Computed values

## cubic Si3Ge5 [P-43m]
DFT-PBE results
mean atomic volume: 22.4 A^3/atom

## orthorhombic CoNi2Si6 [Fmmm]
DFT-r2SCAN results
mean atomic volume: 12.7 A^3/atom

## NbTa3O8 [C2/m]
DFT-PBEsol results
mean atomic volume: 11.7 A^3/atom

## rhombohedral HfZrCN [R3m]
SevenNet-l3i5 (machine-learned potential) results
mean atomic volume: 12.4 A^3/atom

## monoclinic LuAl2GaO6 [Cm]
MACE-MPA-0+D3(BJ) (machine-learned potential) results
mean atomic volume: 11.2 A^3/atom

## AgCuSnSe3 [Cm]
DFT-PBEsol results
mean atomic volume: 24.8 A^3/atom

## Mg4OF6 [P42/nmc]
DFT-PBEsol results
mean atomic volume: 10.3 A^3/atom

## α-AlH3
DFT-PBEsol results
mean atomic volume: 7.9 A^3/atom
experiment: AlH3 (Pnnm): volume = 9.52 Å³/atom (293 K, diffraction)

## Sn3SiC4 [P-43m]
DFT (LDA) results
mean atomic volume: 14.1 A^3/atom

## monoclinic HfVPt5NiSi8 [Pm]
DFT-r2SCAN results
mean atomic volume: 15.0 A^3/atom

## Au5CuSn6 [P-3m1]
PET-OMAD-S (machine-learned potential) results
mean atomic volume: 21.7 A^3/atom

## orthorhombic YCo2Ni2B [C222]
DFT-PBEsol results
mean atomic volume: 11.8 A^3/atom

## ilmenite ZnSnO3
DFT-PBE results
mean atomic volume: 11.9 A^3/atom

## orthorhombic In2PBr [Pmn21]
PBE+D3(BJ) results
mean atomic volume: 29.4 A^3/atom

## Bi-V
DFT-PBEsol results
mean atomic volume: 30.0 A^3/atom
experiment: Bi (R-3m): volume = 35.38 Å³/atom (diffraction)

## cubic KP2 [Fd-3m]
DFT (LDA) results
mean atomic volume: 18.9 A^3/atom